Simulation summary

According to PBE, NaLiTa2O6 in R3 (remark: without LO-TO splitting) has a highest zone-center phonon of 905 cm⁻¹.
At the SevenNet-l3i5 (machine-learned potential) level, AuCu2Sn in P-6m2 (remark: without LO-TO splitting) shows a highest zone-center phonon of 244 cm⁻¹.
According to SevenNet-0 (machine-learned potential), Ru3Co6Ni5 in P3m1 (remark: without LO-TO splitting) has a highest zone-center phonon of 316 cm⁻¹.
According to WC, wurtzite Si0.5Ge0.5 (remark: without LO-TO splitting) has a highest zone-center phonon of 407 cm⁻¹. As measured, Si0.5Ge0.5 (diamond-type random alloy, Fd-3m) has a highest zone-centre phonon of 490 cm⁻¹ (film, 300 K, Raman scattering).
At the LDA level, Al3P2As in P3m1 (uniaxially strained by +0.75% along [0001]) (remark: without LO-TO splitting) shows a highest zone-center phonon of 438 cm⁻¹.
At the PBEsol level, a sheet of ZnGeBr6 (remark: without LO-TO splitting) shows a highest zone-center phonon of 264 cm⁻¹.
At the PBEsol level, CdZn2Te3 in I-4m2 (+4.5% [001]/[110] shear strain) (remark: without LO-TO splitting) shows a highest zone-center phonon of 186 cm⁻¹.
At the PET-MAD-S 1.6+D3(BJ) (machine-learned potential) level, ordered Hf0.5Ti0.5S2 in P-3m1 (uniaxially strained by +1.2% along [0001]) (remark: without LO-TO splitting) shows a highest zone-center phonon of 374 cm⁻¹.
At the PBE level, zirconium silicon sulfide in P4/nmm (+2.4% biaxial strain parallel to (001), zero out-of-plane strain) (remark: without LO-TO splitting) shows a highest zone-center phonon of 325 cm⁻¹. In the lab, unstrained ZrSiS (tetragonal PbFCl-type, P4/nmm) shows a highest zone-centre phonon of 347 cm⁻¹ (single crystal, 300 K, Raman spectroscopy).
According to PET-MAD-S 1.6 (machine-learned potential), Na5LiF6 in C2/m (remark: without LO-TO splitting) has a highest zone-center phonon of 429 cm⁻¹.
According to PET-MAD-S 1.6 (machine-learned potential), YAlN2 in P4/mmm (remark: without LO-TO splitting) has a highest zone-center phonon of 617 cm⁻¹.
At the PBE level, niobium phosphide in I4_1md (at a pressure of 6 GPa) (remark: without LO-TO splitting) shows a highest zone-center phonon of 397 cm⁻¹. Experimentally, NbP (I41md) at ambient pressure has a highest zone-centre phonon of 391 cm⁻¹ (single crystal, Raman at room temperature).